Calculated properties

* Pu$_{2}$Cl$_{3}$F$_{2}$ (C2/m): r2SCAN shifted to the HSE06 gap n(0) 3.43, high-frequency dielectric constant 11.8, RI at 589 nm 1.91, birefringence in the long-wavelength limit 3.221, double refraction for 589 nm light 0.407, threshold energy for direct absorption of 1 per micrometer 0.38 eV
* AgTi2S4 (Fd-3m): r²SCAN absorption cross section per unit volume of a small sphere in water from 400 to 700 nm 14 μm²/μm³, absorption cross section per unit volume of a small sphere in water from 700 to 1350 nm 5.6 μm²/μm³
* HfTaB$_{3}$ (Cmcm): r²SCAN DOS at the Fermi level 0.14 per eV per atom
* AuScSnTe$_{3}$ (P2$_{1}$/m): r2SCAN with spin–orbit coupling spin-orbit-induced spin splitting in the valence band 0.00 meV, valence-band spin-splitting coefficient α 0.00 eV Å, conduction-band spin splitting Δ$_{c}$ 0.00 meV, k-linear conduction-band spin-splitting coefficient 0.00 eV Å
* Ba2Pt2In3Sn (Cm): r²SCAN ε″ (interband, 3 eV) 11, ε″ (interband, 5 eV) 5.3
* CsLiCaCl4 (P21/m): HSE computed energy gap 6.51 eV
* CaIn$_{4}$SnSe$_{8}$ (R3m): r2SCAN+rVV10 atomic volume 28.2 Å3/atom
* Ag$_{2}$Mn$_{3}$S$_{6}$ (C2/m): r²SCAN V$_{zz}$(Ag) -8.97 ×10²¹ V/m², EFG asymmetry parameter η at the Ag site 0.26
* Rb2Y2BiO6 (C2/m): r²SCAN total spin magnetization with SOC 1.00 μB per formula unit
* CrMn$_{2}$Rh (P4/mmm): r²SCAN atomic volume 13.9 Å3/atom
* Na2Mn2Cl3F3 (R32): r2SCAN+U shifted to the HSE06 gap n(0) 1.62, high-frequency dielectric constant 2.63, RI at 589 nm 1.64, birefringence in the long-wavelength limit 0.013, double refraction for 589 nm light 0.014, Abbe number 45
* ScV$_{6}$Sn$_{4}$ (R$\bar{3}$m): r²SCAN distance between nearest vanadium atoms 2.53 angstrom, shortest V–Sn bond length 2.76 angstrom, shortest Sc–Sn bond length 2.80 angstrom
* NaP$_{4}$N$_{7}$ (C2/c): r²SCAN B$_{0}$ 116 GPa
* CaF2-type platinum dialuminide: r²SCAN atomic volume 17.1 Å3/atom [observed: volume = 17.20 Å³/atom (diffraction)]
* Cu$_{3}$VTe$_{3}$S (R3m): r2SCAN with spin–orbit coupling spin-orbit-induced spin splitting in the valence band 11 meV, valence-band spin-splitting coefficient α 0.33 eV Å, conduction-band spin splitting Δ$_{c}$ 0.00 meV, k-linear conduction-band spin-splitting coefficient 0.06 eV Å
* AgPdTe$_{4}$ (P2/m): r2SCAN+rVV10 B$_{0}$ 58 GPa